Simulation summary

AlZrTa intermetallic (Cmme) by TM -> calculated VBM–CBM gap 0.00 eV
LaSe2 (Immm), +2.25% biaxial strain in the (010) plane by vdW-DF3-opt2 -> calculated VBM–CBM gap 0.68 eV [lab value: LaSe2 (P21/c): band gap 1.06 eV (film, optical transmission)]
ScCd₂ intermetallic (P6/mmm), keeping the ScZn₂ lattice by PBEsol -> calculated VBM–CBM gap 0.00 eV
PbSnS₂ (lead tin sulfide) (C2/m) by HSE06 -> calculated VBM–CBM gap 0.20 eV [lab value: PbSnS2 (Pnma): optical gap 1.05 eV]
SrTiO₃ (strontium titanium oxide) (R3̄c) by DD-RSH-CAM -> calculated VBM–CBM gap 4.44 eV [lab value: SrTiO3 (cubic perovskite, Pm-3m): band gap 3.2 eV]
W2Nb2CN3 (Amm2), on the lattice of Ta2Nb2CN3 by HSE06 -> calculated VBM–CBM gap 0.00 eV
CsRbNa₄Cu₂S₄ (Cmmm) by HSE06 -> calculated VBM–CBM gap 3.15 eV
AlGaSnI₆ (aluminum gallium tin iodide) (R3), under uniaxial strain of +0.5% in the [11̄00] direction by r2SCAN+D3(BJ) -> calculated VBM–CBM gap 2.45 eV